Simulation summary

At the r2SCAN+U level, CsMnF4 in P4/mmm, tetragonal shows an energy of formation of -3.0 eV per atom.
According to r2SCAN+U, Mn7VO12 in C2/c has a calculated band gap of 0.1 eV.
At the HSE06 hybrid DFT level, GeAs in P6_3mc, hexagonal shows a calculated least direct gap of 0.69 eV. Measurements on GeAs (monoclinic layered, C2/m) find a band gap of 0.8 eV (single crystal, 77 K, scanning tunnelling spectroscopy).
At the r2SCAN meta-GGA level, B2 AuZn in Pm-3m shows a net moment of 0.0 μB per atom.
According to r2SCAN+U+rVV10, CoSb2O6 in P4_2/mnm, tetragonal has a volume of 11 Å³ per atom. Experiment gives it a volume of 11.14 Å³/atom (diffraction).
At the r2SCAN+U level, Na3Fe2CrO6 in C2/m, monoclinic shows an energy of formation of -2.0 eV per atom.
At the DFT (PBE) level, pyrite IrTe2 shows a net moment of 0.0 μB per atom.
At the r2SCAN+U level, Li13Co6RuO20 in P1, triclinic shows a volume of 8 Å³ per atom.
At the r2SCAN meta-GGA level, LuCoSi2 in Cmcm, orthorhombic shows a density of 8.03 g/cm³, a cohesive energy of 5.26 eV/atom and a states at Fermi level of 0.285 per eV per atom.
At the r2SCAN meta-GGA level, TiV2O4 in Cmmm, orthorhombic shows a density of 4.76 g/cm³, an energy above competing phases of 53 meV/atom and a cohesive energy of 6.35 eV/atom.
At the r2SCAN+U+rVV10 level, MgV2O5 in Cmcm shows a net moment of 0.0 μB per atom.
According to r2SCAN meta-GGA, CdAsO2F in P4/nmm, tetragonal has a volume of 13 Å³ per atom.